Simulation summary

CaAl2Si2 (space group P-3m1), (11-20) surface, 6.2 Å film; DFT (LDA) (remark: doubtful: it includes the strain energy of another functional's geometry); surface formation energy: 1.13 J/m2
SnSi5 (space group P2/m), indium dopant on a tin site, 1/4 substitution; RPBE (remark: doubtful: it includes the strain energy of another functional's geometry); ΔE_sub: 0.46 eV
TiMoS3Se (space group P3m1), neutral selenium-on-sulfur antisite defect (site 2 of 3), simulation box of 24 atoms; GFN1-xTB (tight binding) (remark: doubtful: it relaxed to a cell whose proportions differ from the given one's by over 8%); electronic DOS in a window of about ±0.4 eV centered on the Fermi energy: 0.605 states/eV per atom
Ge2Sb2Se5 (space group Cm); PET-MAD-S 1.6 (machine-learned potential); mean atomic volume: 27.4 Å^3/atom
MnAl(110) surface (space group P4/mmm), slab thickness = 11.6 Å; DFT (LDA); electronic DOS in a window of about ±0.2 eV centered on the Fermi energy: 0.754 states/eV per atom; spin polarisation near the Fermi level: -20.60 %; largest local spin magnetic moment μ_spin: 3.250 μB
3R-MoSe2, sheet, 3-layer; DFT (LDA) (remark: doubtful); ionisation energy: 5.27 eV
In5GaSb3As3 (space group Cm); DFT-r2SCAN; calculated VBM–CBM gap: 0.00 eV
Sn4PbS3Te2(11-20) surface (space group R3m), slab thickness = 4.3 Å; PW91; ionisation energy: 4.64 eV
Ta(110) surface (space group Im-3m), slab thickness = 9.3 Å; DFT-PBEsol; WF: 4.87 eV; vs measured: work function 4.8 eV (bcc, single crystal, (110) face, thermionic emission)
InAl3AsBi3 (space group Cm); DFT-PBEsol; mean atomic volume: 30.7 Å^3/atom
Pb5SSe4 (space group Immm); DFT-PBE (remark: doubtful); hole conductivity effective mass (directional harmonic mean): 0.126 m_0
MoB2 (space group P63/mmc), carbon dopant on a boron site (site 2 of 3), x_C = 3.12%; DFT-PBEsol; electronic DOS in a window of about ±0.4 eV centered on the Fermi energy: 0.300 states/eV per atom
Ga5P2As3 (space group I-4m2), neutral missing gallium atom (next to 4 P), simulation box of 30 atoms; vdW-DF2; calculated widest DOS gap near the Fermi level E_F: 0.428 eV; calculated ε(lowest unoccupied) − ε(highest occupied): 0.000 eV; vs measured: undoped GaAs0.6P0.4 (alloy, F-43m): band gap 1.91 eV (300 K)
rhombohedral Sb (space group R-3m), (11-20) surface, 6.6 Å film; DFT-PBE; mean nearest-neighbor separation: 2.801 Å; film thickness measured between the outermost atomic centers: 4.093 Å; shortest nearest-neighbor distance: 2.695 Å
Zr3TiN4 (space group P4/mmm), P substituting for N (next to 1 Ti and 5 Zr), 1 in 16; DFT (LDA) (remark: doubtful: it includes the strain energy of another functional's geometry); ΔE_sub: 4.35 eV
SbNbSe4 (space group P2/m), sheet, 2-layer; PBE+D3(BJ); electronic DOS in a window of about ±0.2 eV centered on the Fermi energy: 0.195 states/eV per atom